* Ga2InSe3 (Cm, #8): r²SCAN+D3(BJ) volume 26.1 Å3/atom
* AuIn2AgSn (Amm2): PBEsol volume 21.6 Å3/atom
* ZnAgLi6 (R-3m, #166): PBEsol volume 16.1 Å3/atom
* NiAgBaP2 (I-4m2, #119): LDA volume 18.8 Å3/atom
* rock salt KCl: r2SCAN volume 31.2 Å3/atom; vs experimental value: volume 31.08 Å³/atom (298 K, diffraction)
* NiPtGe (Pmmn, #59): PET-OMat-S (machine-learned potential) volume 14.2 Å3/atom
* Co2KSbAs (I4mm, #107): PBEsol volume 20.5 Å3/atom
* BiSb3Se4Te2 (Pm, #6): SevenNet-l3i5+D3(BJ) (machine-learned potential) volume 28.2 Å3/atom
* ScIn2Ga3Al6P12 (P1): PET-OMat-S (machine-learned potential) volume 22.2 Å3/atom
* SnZrHf2O8 (Cm, #8): optB88-vdW volume 14.4 Å3/atom
* ordered Sn0.25Ge0.75 (P3m1, #156): LDA volume 24.5 Å3/atom
* VTlC2 (R3m, #160): LDA volume 14.0 Å3/atom
* Nb4AsN3 (C2): PET-MAD-S 1.6 (machine-learned potential) volume 12.7 Å3/atom
* NiIrSi2 (Pmc2_1, #26): PET-OMat-S (machine-learned potential) volume 13.3 Å3/atom
* Sn3PbGe2Si2 (Fmm2): PET-OMAD-S (machine-learned potential) volume 28.2 Å3/atom
* CoNiGe2Si2 (R3m): PET-OMat-S (machine-learned potential) volume 14.1 Å3/atom
* rock-salt YP (Fm-3m): SevenNet-0 (machine-learned potential) volume 22.9 Å3/atom; vs experimental value: volume 22.57 Å³/atom (diffraction)
* MgCd2Te3 (P3m1): PBE volume 35.4 Å3/atom
* Sn2Ti2S5Se3 (Pm, #6): r²SCAN+D3(BJ) volume 22.5 Å3/atom
* Bi3SbI12 (R3, #146): PET-OMat-S+D3(BJ) (machine-learned potential) volume 41.7 Å3/atom
* ordered Sc0.5In0.5N (R-3m, #166): MACE-MPA-0+D3(BJ) (machine-learned potential) volume 12.0 Å3/atom
* Sn5S7Se3 (Cm): PBE+D3(BJ) volume 23.5 Å3/atom
* InGaAl2O6 (Cm): PBE volume 11.2 Å3/atom
* ordered Cd0.5Hg0.5Te (P3m1, #156): SevenNet-l3i5 (machine-learned potential) volume 36.8 Å3/atom